DFT results

Compound, Symmetry, System, observed, Method, Remark, Result
cubic HfV2O7, "Pa-3, cubic", -, volume 16.77 Å³/atom (diffraction), r²SCAN+U, -, volume 17.5 Å³/atom
AlAsO4, I41md, -, "AlAsO4 (P3121): volume 13.61 Å³/atom (173 K, diffraction)", DFT (r2SCAN), -, volume 9.0 Å³/atom
ScCu3Ga2, P6/mmm, -, -, DFT (r2SCAN), -, energy of formation -0.27 eV/atom
ZrTi2Al5, "I4/mmm, tetragonal", (001) slab, -, DFT (r2SCAN), -, surface energy 1.86 J/m2
KCo2Se3, "Cmcm, orthorhombic", -, -, DFT (r2SCAN), -, energy of formation -0.58 eV/atom
SrV2O5, "Pmmn, orthorhombic", -, -, DFT (r2SCAN), -, volume 13.3 Å³/atom
TaCoSi, Pnma, "(012) surface, no spin", -, DFT (r2SCAN), -, surface energy 3.03 J/m2
KLiBeO2, "C2/c, monoclinic", -, -, DFT (r2SCAN), -, volume 10.1 Å³/atom
Pr2Co3OsSi4, "P-4m2, tetragonal", -, -, DFT (r2SCAN), 4f moments left out; the magnetic order is undecided, largest atomic moment 0.85 μB; magnetisation 0.00 T; size of the spin polarisation at Fermi level 0.00 %; lead of parallel spins over the best other order -4 meV per magnetic atom
NiGaO3, P-1, -, -, spin-polarised G₀W₀@HSE06 (with r²SCAN+U's spin-orbit coupling added), -, splitting of the conduction edge between the spins by G0W0 from HSE06 with spin-orbit coupling 0.00 eV; band gap by G0W0 from HSE06 with spin-orbit coupling 2.52 eV; margin from the conduction edge up to the lowest empty d level by G0W0 from HSE06 with spin-orbit coupling 0.00 eV
Ni2Ge3O8, "C2/m, monoclinic", -, -, r²SCAN+U, -, largest atomic moment 1.68 μB; magnetisation 0.00 T; lead of parallel spins over the best other order -2 meV per magnetic atom
LaMoO3, "Pnma, orthorhombic", -, -, r²SCAN+U, -, largest atomic moment 1.67 μB; magnetisation 0.00 T; lead of parallel spins over the best other order -89 meV per magnetic atom
Ti3GeN2, "P6_3/mmc, hexagonal", -, -, DFT (PBEsol), -, bulk modulus 212 GPa
MgCu2-type SrAl2, "Fd-3m, cubic", (331) slab, -, DFT (r2SCAN), -, surface energy 0.77 J/m2
Al(SeH)Se, "Pm, monoclinic", -, -, diffusion Monte Carlo on cohesion (with LDA's fixed nodes), -, cohesive energy by diffusion Monte Carlo 3.40 eV per atom
Sr3Fe2O7, "I4/mmm, tetragonal", "j: 1.0, double counting: following, bands: r2scan, kelvin: 600", -, r²SCAN+DMFT at 600 K with J = 1 eV, -, "magnetic ions' share of the states at the poorer edge of the gap by DMFT, taken as 0 if there is no gap or a wide band sets it 0.00 %"